CuCaO2 (P4/mmm), biaxially strained by +2% in the (100) plane by PBEsol => λ_ep 0.123, electron mean free path λ (300 K) 26.39 nm
hcp Mg, biaxially strained by +3% in the (10-10) plane by PBEsol => λ_ep 0.265, electron mean free path λ (300 K) 24.37 nm [measured: unstrained Mg (P63/mmc): electron–phonon coupling constant = 0.35 (recommended thermodynamic lambda)]
B2 TiRu (Pm-3m) by PBEsol => λ_ep 0.140, electron mean free path λ (300 K) 34.11 nm
ZnPt3 (Pm-3m), cell parameters taken from Pt3Sn by PBEsol => λ_ep 0.737, electron mean free path λ (300 K) 3.443 nm
NbP (Cmcm) by PBEsol => λ_ep 0.574, electron mean free path λ (300 K) 4.830 nm
AuCu3-type In3Sc by r2SCAN => λ_ep 0.538, electron mean free path λ (300 K) 8.409 nm
rocksalt ZrC by r2SCAN => λ_ep 0.192, electron mean free path λ (300 K) 21.11 nm
Heusler AlRu2Ti (Fm-3m) by r2SCAN => λ_ep 0.523, electron mean free path λ (300 K) 4.006 nm
Na (Im-3m), at 2 GPa by PBEsol => λ_ep 0.112, electron mean free path λ (300 K) 70.05 nm [measured: Na (Im-3m) at ambient pressure: electron–phonon coupling constant = 0.16 (empirical, from tunnelling, Tc and specific heat)]
C15 CaPt2 (Fd-3m) by PBEsol => λ_ep 0.519, electron mean free path λ (300 K) 4.717 nm
Ir, shear strain of +4.5% between the [001] and [110] directions by r2SCAN => λ_ep 0.463, electron mean free path λ (300 K) 7.909 nm [measured: unstrained Ir (Fm-3m): electron–phonon coupling constant = 0.34 (by McMillan's formula, inverted McMillan formula from Tc and the Debye temperature)]
fluorite-type CoSi2 (Fm-3m) by r2SCAN => λ_ep 0.385, electron mean free path λ (300 K) 11.14 nm